Simulation summary

compound; symmetry; theory; remark; top optical phonon [cm-1]; expt.
strontium titanium oxide; P4mm, #99; rigid-ion Morse (force field); "doubtful; without LO-TO splitting"; 690; SrTiO3 (cubic perovskite, Pm-3m): highest zone-centre phonon = 546 cm⁻¹ (earlier experimental reports)